Calculated properties

## V2Mn2InO10 in C2/m
PBE+U results
magnetic moment: 0.47 Bohr magnetons per atom

## SbB3N4 in Pmm2, at 1.5 GPa
rev-vdW-DF2 results
unit-cell parameter a: 2.621 Å
lattice constant b: 5.539 Å
lattice parameter c: 10.99 Å
ρ_calc: 4.374 g/cm^3
mean NN distance: 1.528 Å
mean distance d_avg of the 3 nearest atoms from the Sb site: 2.327 Å

## MoWS2Se2 in P-6m2, +0.75% biaxial strain in the (0001) plane
DFT (LDA) results
computed Eg (direct): 1.115 eV
measured: MoWS2Se2 (alloy, P63/mmc): optical gap 1.74 eV (nanostructure, UV-Vis absorbance)

## NbTaO5 in Pmm2, +3.6% [010]/[100] shear strain
DFT-PBEsol results
strain-induced change in total energy: 1.126 meV atom⁻¹
shear stress: 0.722 GPa

## Al2GaAs3 in Imm2, (001)-plane biaxial strain: +2%
DFT-PBEsol results
hole effective mass mh* harmonically averaged over directions: 0.164 m_e
strain-induced change in total energy: 5.913 meV atom⁻¹
direction-averaged in-plane stress σip (positive for tension): 2.041 GPa

## Rh3V in Pm-3m, uniaxial strain ε = +1.6% along [001]
DFT (LDA) results
density of states within about 0.2 eV of the Fermi energy: 0.600 states/eV per atom
⟨vF⟩: 4.871 10⁵ m/s
strain-induced change in total energy: 3.650 meV atom⁻¹
tension-positive uniaxial stress: 5.691 GPa

## TaSSe in P6_3mc
PBE+D3(BJ) results
mean atomic volume: 19.7 Å^3/atom

## Ba3SrSn2O8 in Amm2
rigid-ion Morse (force field) results
lowest optical-branch frequency at the BZ center (negative for an imaginary mode): 80.72 cm-1